1. C16 Zr2Ni (I4/mcm): PBEsol cell volume per atom 17.7 Å³/atom; vs lab value: volume 18.47 Å³/atom (diffraction)
2. barium indium selenide (Ba<sub>2</sub>In<sub>2</sub>Se<sub>5</sub>) (Pbca): MS2 cell volume per atom 31.2 Å³/atom; vs lab value: volume 30.57 Å³/atom (diffraction)
3. Na2In2GeS6 (Cc): vdW-DF2 cell volume per atom 27.4 Å³/atom; vs lab value: volume 25.07 Å³/atom (293 K, diffraction)
4. wurtzite CdSe: BEEF-vdW cell volume per atom 30.5 Å³/atom; vs lab value: volume 28.05 Å³/atom (diffraction)
5. bismuth cadmium sulfide (Bi<sub>2</sub>CdS<sub>4</sub>) (C2/m): r²SCAN+rVV10 cell volume per atom 24.4 Å³/atom
6. GdC2 (I4/mmm): r²SCANh cell volume per atom 14.5 Å³/atom
7. potassium zinc tin selenide (K<sub>2</sub>ZnSn<sub>2</sub>Se<sub>6</sub>) (P4/ncc): rVV10 cell volume per atom 30.5 Å³/atom; vs lab value: volume 29.55 Å³/atom (293 K, diffraction)
8. phenacite-type Ge<sub>3</sub>N<sub>4</sub>: vdW-DF-cx cell volume per atom 12.4 Å³/atom